Ga5AlP2As4 [R3], +1.2% uniaxial strain along [1-100] by HSE06 => average transverse strain -0.260 %
ε1-copper germanide [Pmmn], +3% biaxial strain in the (010) plane by r²SCAN => lattice constant a 4.304 angstrom, b-axis lattice constant 5.088 angstrom, lattice constant c 4.657 angstrom, crystal density 8.574 g/cm3, average nearest-neighbor distance ⟨dNN⟩ 2.538 angstrom, minimum first-shell coordination distance d_min of Ge 2.544 angstrom [observed: Cu3Ge (Pmmn): a = 4.2 Å (on the paper's own axes)]
Li3AgBr3I [Cm] by optB88-vdW (remark: doubtful) => hole effective mass (harmonic mean over directions) 1.899 m₀
NbPt3S6Se2 [P3m1] by GFN1-xTB (tight binding) => V/N 16 A^3/atom
CaYSeS [R3m] by optB88-vdW => average DOS within approximately ±0.2 eV of the Fermi level 0.366 states/eV per atom, average Fermi velocity 5.934 10⁵ m/s
MgScInAl [Pmmm] by r²SCAN => electrical resistivity at 300 K 8 μΩ cm
Ge2ZrTiO8 [Cmm2] by HSE06 => calculated smallest direct gap 3.612 eV
SrTiPt2Ga [I-4m2], -0.5% biaxial strain in the (001) plane by PET-OMAD-S (machine-learned potential) => V/N 20 A^3/atom
Sc3Co2Ga [P4/mmm], -3.6% uniaxial strain along [001] by r²SCAN => magnetic moment 0.2 μ_B/atom
CsB2NbO6 [R-3m] by N12 => calculated smallest direct gap 2.273 eV
RuCo2NiSi8 [P4/mmm], +3% biaxial strain in the (001) plane, other dimensions held by BLYP => average DOS within approximately ±0.4 eV of the Fermi level 0.417 states/eV per atom
LaAg5 [F-43m] by PBEsol => formation energy from the elements -0.2 eV/atom
SrAlGaGe2O8 [P3] by SevenNet-l3i5 (machine-learned potential) (remark: doubtful: the cell and its end members may not have kept one structure) => enthalpy of mixing ΔH_mix from the P-3 end members SrAl2Ge2O8 and SrGa2Ge2O8 1.395 meV atom⁻¹
Ag2HgBr2I2 [P1] by r²SCAN => min. optical phonon freq. at Γ (imag. as negative) 20.98 cm⁻¹, one-third of the trace of the high-frequency dielectric tensor 4.582, isotropically averaged refractive index n(λ → ∞) 2.141
Ir2CoAl3 [P4/mmm] by r²SCAN => min. optical phonon freq. at Γ (imag. as negative) 101.7 cm⁻¹
Tl2ICl [Amm2], -0.5% biaxial strain in the (001) plane by RS-DDH => calculated E_gap 2.5 eV
Ge3Si [P-4m2], at 8 GPa by PET-OMat-S (machine-learned potential) => lattice thermal conductivity at 300 K, averaged over x, y and z 51.53 W/m·K, phonon thermal conductivity perpendicular to the c-axis at 300 K 52.91 W/m·K, lattice thermal conductivity κL along c at 300 K 48.76 W/m·K, average lattice thermal conductivity of the isotopically pure crystal at 300 K 58.33 W/m·K
SrMo2Si2C [P4/mmm] by HSE06 => c33 236.4 GPa, c44 95.42 GPa, Voigt-Reuss-Hill Poisson ratio ν_VRH 0.208, longitudinal sound velocity vl (polycrystalline) 7.204 km s⁻¹, S-wave velocity of the polycrystalline material 4.376 km s⁻¹, elastic-constant Debye temperature TD 567.5 K
alpha-mercury sulfide, +1.6% biaxial strain in the (11-20) plane by rVV10 => strain energy Es 1.958 meV atom⁻¹, half-trace of the in-plane stress tensor (compression negative) 0.760 GPa
YBO2S [Cmc2_1] by PBEsol => one-third of the trace of the high-frequency dielectric tensor 3.950, isotropically averaged refractive index n(λ → ∞) 1.988
Mo2CoB2 [Immm], -0.5% biaxial strain in the (001) plane by rev-vdW-DF2 => average DOS within approximately ±0.2 eV of the Fermi level 0.538 states/eV per atom
Rb2PdHg2Cl8 [C2/m] by HSE06 => calculated E_gap 3.4 eV
TiVInC [P6_3mc] by LAK => formation energy from the elements -0.6 eV/atom
dehydroxylated pyrophyllite (Al2Si4O11) by HSE06+D3(BJ) (remark: without LO-TO splitting) => ω_max(Γ) 1152 cm⁻¹
cobalt diboride [P6_3/mmc], on the lattice of RuB2 by HSEsol (remark: without LO-TO splitting) => ω_max(Γ) 588 cm⁻¹
Mg2Sc2Cu [I4/mmm], -1% uniaxial strain along [100] by HSE06 => average DOS within approximately ±0.2 eV of the Fermi level 0.414 states/eV per atom
CdMgZn3S2Te3 [Cm] by WC (remark: doubtful: it includes the strain energy of another functional's geometry) => enthalpy of mixing ΔH_mix from the Cm end members CdZn4S2Te3 and CdMg4S2Te3 -20.81 meV atom⁻¹
CsSbTe2 [R3m] by PBEsol (remark: doubtful) => hole effective mass (harmonic mean over directions) 1.358 m₀
Nb2WC2 [R3m] by r2SCAN+SOC => formation energy from the elements -0.5 eV/atom
SrAu2AlSn [Imm2] by PBEsol => elastic-constant Debye temperature TD 179.5 K
LiSrBi [P63/mmc] by HSE06 => calculated smallest direct gap 1.207 eV, median photon energy hν for optical transitions 3.377 eV
AlRuAs [P4/nmm] by HSE06 => min. optical phonon freq. at Γ (imag. as negative) 96.76 cm⁻¹